Simulation summary

GGA-PBEsol gives 3R-CaSi$_{2}$ (R-3m) a volume per atom of 22.0 Å3/atom. As measured, CaSi2 (P-3m1) has a volume of 22.25 Å³/atom (diffraction).
PET-OMat-S (machine-learned potential) gives ordered In$_{0.25}$Al$_{0.75}$As (Amm2) a volume per atom of 24.9 Å3/atom.
GGA-PBEsol predicts that the tantalum molybdenum carbide Ta$_{2}$Mo$_{2}$C$_{3}$ (Cm) has a volume per atom of 11.6 Å3/atom.
SevenNet-l3i5 (machine-learned potential) predicts that FeSi-type RuSi (P2$_{1}$3) has a volume per atom of 13.4 Å3/atom.
PET-OMat-S (machine-learned potential) predicts that CuPt-ordered GaP$_{0.5}$As$_{0.5}$ has a volume per atom of 22.3 Å3/atom.
PET-OMAD-S (machine-learned potential) gives MgO (Fm-3m) a volume per atom of 9.4 Å3/atom. Measurements on MgO (Fm-3m) find a volume of 9.34 Å³/atom (diffraction).
GGA-PBEsol gives intermetallic ScPdZn (Cmcm) a volume per atom of 16.7 Å3/atom.
DFT-LDA predicts that ordered CoAl$_{0.75}$Ga$_{0.25}$ (Im-3m) has a volume per atom of 11.0 Å3/atom.